Computed values

Calculations on Ge2SSe (P21/m, no. 11) (under biaxial strain of +2.4% in the (001) plane) with HSE06@PBE yield a theoretical energy band gap of 1.67 eV. As measured, unstrained Ge2SSe (alloy, Pnma) has a band gap of 1.28 eV (optical absorption).